crystal & space group & system & theory & result & experiment \\
\hline
Ni₉Ga₃C & P4/mmm, no. 123 & - & PET-OMat-S (machine-learned potential) & lowest optical phonon frequency at Γ (imaginary shown as negative) 82.45 1/cm & - \\
YIn₂Al₂N₅ & Cm, no. 8 & - & PET-OMAD-S+D3(BJ) (machine-learned potential) & lowest optical phonon frequency at Γ (imaginary shown as negative) 87.69 1/cm & - \\
FeNiTe2 & P-3m1 & - & DFT (PBEsol) & lowest optical phonon frequency at Γ (imaginary shown as negative) 96.14 1/cm & - \\
ZnCdO2 & P4/mmm & +3.6% biaxial strain in the (100) plane & MACE-MPA-0 (machine-learned potential) & lowest optical phonon frequency at Γ (imaginary shown as negative) -171.3 1/cm & - \\
Y₂CrMnO₆ & P-6m2, no. 187 & - & MACE-MPA-0 (machine-learned potential) & lowest optical phonon frequency at Γ (imaginary shown as negative) 73.05 1/cm & - \\
ZnSiN₂ & P3m1, no. 156 & +3% biaxial strain in the (11-20) plane & DFT (PBE) & lowest optical phonon frequency at Γ (imaginary shown as negative) 163.4 1/cm & - \\
CuPt-ordered InGaP₂ & R3m, no. 160 & at 1.5 GPa & MACE-MPA-0 (machine-learned potential) & lowest optical phonon frequency at Γ (imaginary shown as negative) 66.59 1/cm & - \\
B₂NP & R3m, no. 160 & +2% biaxial strain in the (0001) plane, other dimensions held & DFT-LDA & lowest optical phonon frequency at Γ (imaginary shown as negative) 293.1 1/cm & - \\
CdZnS2 & P-4m2 & - & PBE+D4+SOC & lowest optical phonon frequency at Γ (imaginary shown as negative) 65.50 1/cm & - \\
RbN2 & I4/mmm & on the lattice of CsN2 & DFT (PBEsol) & lowest optical phonon frequency at Γ (imaginary shown as negative) 112.5 1/cm & - \\
MgMoO4 & Cmcm & - & SevenNet-0 (machine-learned potential) & lowest optical phonon frequency at Γ (imaginary shown as negative) 100.8 1/cm & - \\
CuPt-ordered Ga₂PAs & - & +2% biaxial strain in the (0001) plane & AM05 & lowest optical phonon frequency at Γ (imaginary shown as negative) 71.53 1/cm & - \\
ScAlN₂ & R-3m, no. 166 & - & DFT (PBE) & lowest optical phonon frequency at Γ (imaginary shown as negative) 205.3 1/cm; ε_∞ (isotropic average) 8.032; n_avg (long-wavelength limit, mean over directions) 2.834; double refraction (n_e − n_o) -0.025 & - \\
BaMg₄ & I4/mmm, no. 139 & - & PET-OMat-S (machine-learned potential) & lowest optical phonon frequency at Γ (imaginary shown as negative) 86.26 1/cm & - \\
zinc-blende ZnS & F-43m & +0.8% uniaxial strain along [111] & DFT (PBEsol) & lowest optical phonon frequency at Γ (imaginary shown as negative) 276.9 1/cm; ε_∞ (isotropic average) 6.067; n_avg (long-wavelength limit, mean over directions) 2.463; double refraction (n_e − n_o) 0.010 & unstrained ZnS (F-43m): electronic permittivity 5.13; unstrained ZnS (sphalerite, F-43m): refractive index 2.37 (at 589 nm, mineral); unstrained ZnS (wurtzite, P63mc): size of the birefringence 0.004 (single crystal, at 1400 nm) \\
HfNiSi₂ & Pmm2, no. 25 & - & PET-OMat-S (machine-learned potential) & lowest optical phonon frequency at Γ (imaginary shown as negative) -48.32 1/cm & - \\
Li₂SbNbO₆ & R-3, no. 148 & +1.5% uniaxial strain along [0001] & DFT (PBE) & lowest optical phonon frequency at Γ (imaginary shown as negative) 157.7 1/cm & - \\
K6NbPSe8 & R3 & - & PET-MAD-S 1.6 (machine-learned potential) & lowest optical phonon frequency at Γ (imaginary shown as negative) 18.87 1/cm & - \\
CuAl3 & C2/m & - & EAM (force field) & lowest optical phonon frequency at Γ (imaginary shown as negative) 153.4 1/cm & - \\
LiGe₂N₃ & Cmc2₁, no. 36 & on the lattice of LiSi2N3 & DFT (PBEsol) & lowest optical phonon frequency at Γ (imaginary shown as negative) 157.3 1/cm; ε_∞ (isotropic average) 5.045; n_avg (long-wavelength limit, mean over directions) 2.246 & - \\
GaBP₂ & P-4m2, no. 115 & - & rSCAN & lowest optical phonon frequency at Γ (imaginary shown as negative) 165.0 1/cm & - \\
LaLuO₃ & P3m1, no. 156 & -1.6% biaxial strain in the (0001) plane & DFT (PBEsol) & lowest optical phonon frequency at Γ (imaginary shown as negative) 100.5 1/cm & - \\
Ca2SbPO6 & Fm-3m & - & DFT (PBE) & lowest optical phonon frequency at Γ (imaginary shown as negative) -203.8 1/cm & - \\
Mg₃Hg₃Zn₂Se₈ & Cmm2, no. 35 & - & PET-OMat-S (machine-learned potential) & lowest optical phonon frequency at Γ (imaginary shown as negative) 22.90 1/cm & - \\
Ta₂IrAl & Pmmm, no. 47 & - & PET-OMat-S (machine-learned potential) & lowest optical phonon frequency at Γ (imaginary shown as negative) 73.65 1/cm & - \\
HfSi₄C₅ & P3m1, no. 156 & - & PET-MAD-S 1.6 (machine-learned potential) & lowest optical phonon frequency at Γ (imaginary shown as negative) 56.11 1/cm & - \\
LiBaP & P-62m, no. 189 & +0.8% biaxial strain in the (0001) plane & MACE-MPA-0 (machine-learned potential) & lowest optical phonon frequency at Γ (imaginary shown as negative) 64.02 1/cm & - \\
Hf₂ZrCN₂ & I4/mmm, no. 139 & - & PET-OMat-S (machine-learned potential) & lowest optical phonon frequency at Γ (imaginary shown as negative) 122.7 1/cm & - \\
GaSe & - & atomically thin sheet, +1% uniaxial strain along a shortest lattice vector & DFT (PBEsol) & lowest optical phonon frequency at Γ (imaginary shown as negative) 53.28 1/cm & - \\
SiGe & P2₁/m, no. 11 & - & DFT-LDA & lowest optical phonon frequency at Γ (imaginary shown as negative) 84.85 1/cm & - \\
GaAl₂As₂Bi & P3m1, no. 156 & - & DFT-LDA & lowest optical phonon frequency at Γ (imaginary shown as negative) 41.68 1/cm & - \\
SiC₃O₈ & C2, no. 5 & - & SevenNet-l3i5 (machine-learned potential) & lowest optical phonon frequency at Γ (imaginary shown as negative) 86.02 1/cm & - \\